Computed values

Ba3Al2Ge2 (Immm) was studied in PBEsol, where its line resistivity at 8 nm linewidth and 300 K (square cross-section) equals 55.8 uOhm cm. Within r²SCAN, C14 Laves phase ZrRe2 is found to have a spectrally averaged (700–1350 nm) volume-normalised absorption of a small nanosphere in water of 3.0 μm² per μm³ and a spectrally averaged (400–700 nm) volume-normalised absorption of a small nanosphere in water of 10.6 μm² per μm³. Within r2SCAN+rVV10, LiFeSe2 (I-42d) is found to have a mass density of 4.05 g/cc and a cohesive energy Ec of 3.75 eV/atom. Within G0W0 with spin-orbit coupling, Li2SnGeS4 (C2) is found to have a calculated energy band gap of 2.91 eV. Within PBE, Ag3TeI (Pmm2) is found to have a mean atomic volume of 30.8 Å^3/atom. Within a learned potential, quasi-harmonic to first order, on a structure that the potential relaxed and DFT didn't, LiFe3PdP12 (R-3) is found to have a MLIP-predicted c-axis CTE at 300 K of 6.7 10⁻⁶/K. Within linear response in PBEsol, LiZnAl6 (Fm-3m) is found to have a λ of 0.48. Within r2SCAN+rVV10, Rb2KGe3Cl9 (P3c1) is found to have a mean atomic volume of 29.3 Å^3/atom. Within r2SCAN+rVV10, Ba3WO5Cl2 (Imm2) is found to have a formation energy of -2.96 eV/atom. strontium oxide (P63/mmc) was studied in r2SCAN+rVV10, where its mean atomic volume equals 17.0 Å^3/atom. When SrO (Fm-3m) is measured, the volume is 17.01 Å³/atom (diffraction). Within r2SCAN+rVV10, monoclinic Cu2GeS3 (Cc) is found to have a formation energy of -0.41 eV/atom. Measurements on Cu2GeS3 (Cc) find a formation enthalpy of -226 kJ/mol (298 K, EMF). potassium diiodoargentate (Cmc21) was studied in HSE06, where its calculated minimum vertical gap between the valence and conduction bands equals 3.36 eV and its calculated band-gap energy (incl. SOC) equals 3.12 eV.